crystal; symmetry; case; functional; result; observed
pyrargyrite (Ag3SbS3); R3c, No. 161; -; r2SCAN+rVV10; "crystal density 5.53 g/cm^3; cohesive energy Ec 3.21 eV per atom"; density 5.85 g/cm³
orthorhombic LaPt; Cmcm, No. 63; treated as non-magnetic; DFT (r2SCAN); "crystal density 10.96 g/cm^3; cohesive energy Ec 6.08 eV per atom; total DOS at the Fermi energy 0.741 per eV per atom"; -
orthorhombic Ta5Si2B; Ima2, No. 46; -; DFT (PBE); "crystal density 13.38 g/cm^3; ΔE vs. competing phases 1 meV/atom; cohesive energy Ec 7.65 eV per atom; total DOS at the Fermi energy 0.19 per eV per atom"; -
tetragonal Na4SiO4; P-421c, No. 114; -; DFT (PBE); average volume per atom 13 Å³ per atom; Na4SiO4 (P-1): volume 12.71 Å³/atom (diffraction)
tetragonal Zn4BeTe5; I-4, No. 82; -; r2SCAN+rVV10; calculated Eg 2.3 eV; -
tetragonal ScZrNiC3; P4/nmm, No. 129; -; DFT (r2SCAN); net magnetization 0.0 μ_B/atom; -
cubic perovskite RbHgF3; -; -; PBE0; "calculated min. direct gap 5.81 eV; crystal density 6.00 g/cm^3; ΔE vs. competing phases 10 meV/atom"; -
KCaRhH6; F-43m; -; DFT (r2SCAN); net magnetization 0.0 μ_B/atom; -
KLiAl2Se4; I-4; -; HSEsol; formation energy -1.2 eV per atom; -
hexagonal Mn2PdBi2; P63mc, No. 186; -; DFT (r2SCAN); formation energy -0.2 eV per atom; -
hexagonal CdTe; P6422, No. 181; -; DFT (PBE); "crystal density 6.18 g/cm^3; ΔE vs. competing phases 107 meV/atom; cohesive energy Ec 1.94 eV per atom; total DOS at the Fermi energy 0.00 per eV per atom"; "CdTe (F-43m): cohesive energy 99 kcal/mol; CdTe (cubic, F-43m): density 5.86 g/cm³"
trigonal Ba4Ta2O9; P-3m1, No. 164; -; hybrid DFT (HSE06); formation energy -3.0 eV per atom; -